Calculated properties

half-Heusler CePtBi; r2SCAN; V/N: 27.0 A^3/atom
Mg5STeSe3 [Cm]; r2SCAN; V/N: 26.7 A^3/atom
Cu$_{3}$AgAl$_{3}$ [P1]; r2SCAN+SOC; V/N: 13.7 A^3/atom
rock-salt zirconium nitride [Fm$\bar{3}$m]; r2SCAN; V/N: 12.1 A^3/atom [expt.: volume 11.99 Å³/atom (diffraction)]
Na$_{3}$Ba$_{3}$As$_{2}$Bi [P$\bar{6}$2m]; r2SCAN; V/N: 32.3 A^3/atom
Sr$_{2}$P [Fd$\bar{3}$m]; SevenNet-l3i5 (machine-learned potential); V/N: 41.4 A^3/atom
monoclinic PbCdI4 [No. 12]; rVV10; V/N: 39.9 A^3/atom
MgCdO$_{2}$ [Pmmn]; r2SCAN+D3(BJ); V/N: 11.1 A^3/atom
Li8ZnCdN4 [P2/m]; PBEsol; V/N: 10.5 A^3/atom
Cd$_{2}$SeS [Pmc2$_{1}$]; HSE06; V/N: 27.2 A^3/atom
MgYScAl [F$\bar{4}$3m]; r2SCAN; V/N: 22.8 A^3/atom
tetragonal zircon BiVO4 [I41/amd]; HSE06; V/N: 14.3 A^3/atom [expt.: volume 14.63 Å³/atom (diffraction)]
Rb$_{3}$KThSe$_{4}$ [P1]; PBEsol; V/N: 38.5 A^3/atom
BaSrSn$_{2}$O$_{4}$ [Pmm2]; HSE06; V/N: 23.1 A^3/atom
Hf$_{2}$ZrSSe$_{5}$ [Cm]; rev-vdW-DF2; V/N: 24.5 A^3/atom
Al$_{5}$GaP$_{2}$As$_{4}$ [C2]; SevenNet-l3i5 (machine-learned potential); V/N: 17.9 A^3/atom
Ag2TeCl6 [R-3]; r2SCAN+D3(BJ); V/N: 24.9 A^3/atom
Pt$_{4}$AgZn$_{5}$ [P4/mmm]; r2SCAN; V/N: 14.5 A^3/atom
Sn2Si3Ge2C [Pm]; N12; V/N: 20.7 A^3/atom
HfVO$_{4}$ [Pmc2$_{1}$]; PBEsol; V/N: 17.4 A^3/atom
Cs$_{2}$ZnCl$_{2}$F$_{3}$ [Cmmm]; PBEsol; V/N: 22.1 A^3/atom
SrEuAu$_{2}$Zn$_{4}$Ge$_{2}$ [Amm2]; HSE06; V/N: 20.7 A^3/atom
CaLaZn [I4mm]; PBEsol; V/N: 29.0 A^3/atom
Ta$_{8}$CoNi$_{3}$Al$_{12}$ [R$\bar{3}$m]; EAM (force field) (remark: doubtful: it relaxed to a cell whose proportions differ from the given one's by over 8%); V/N: 16.0 A^3/atom
AgPbSeF [P4/nmm]; HSE06; V/N: 20.4 A^3/atom
Cu$_{3}$NiAl$_{6}$ [Amm2]; EAM (force field) (remark: doubtful: it relaxed to a cell whose proportions differ from the given one's by over 8%); V/N: 14.9 A^3/atom
HfZrAu2 [P4mm]; PET-OMat-S (machine-learned potential); V/N: 19.8 A^3/atom
La$_{4}$Cu$_{8}$Ge$_{2}$SbP$_{5}$ [Fmm2]; r2SCAN; V/N: 17.7 A^3/atom
Al$_{2}$TaNbO$_{8}$ [P2]; PBEsol; V/N: 10.0 A^3/atom
Rb$_{2}$TeSe$_{2}$ [Cmc2$_{1}$]; SG4; V/N: 33.4 A^3/atom
Mg$_{4}$Se$_{3}$S [Pm$\bar{3}$m]; AM05; V/N: 20.0 A^3/atom
LaTiIr$_{2}$Ga [I$\bar{4}$m2]; PBEsol; V/N: 18.8 A^3/atom